CdZn₆O₇ (cadmium zinc oxide) (C2/m, No. 12), N_O (site 1 of 4), x_N = 14.3% by PBE0+D4 => calculated largest gap near EF 0.844 eV, calculated energy of the lowest unoccupied state relative to the highest occupied state 0.000 eV
In₃AlGa₂S₃Se₃, Bi_Se in a sheet, 1 out of 9 by DFT (PBEsol) => calculated largest gap near EF 0.533 eV, calculated energy of the lowest unoccupied state relative to the highest occupied state 0.000 eV
Si8Ge7S (Cm), close pair by DFT (r2SCAN) => calculated largest gap near EF 0.330 eV, calculated energy of the lowest unoccupied state relative to the highest occupied state 0.000 eV
RbZn4As3 (P4/mmm) by r2SCAN+rVV10 => calculated largest gap near EF 0.203 eV, calculated energy of the lowest unoccupied state relative to the highest occupied state 0.203 eV; vs observed: band gap = 0.58 eV (polycrystal, Arrhenius fit of intrinsic resistivity above 595 K)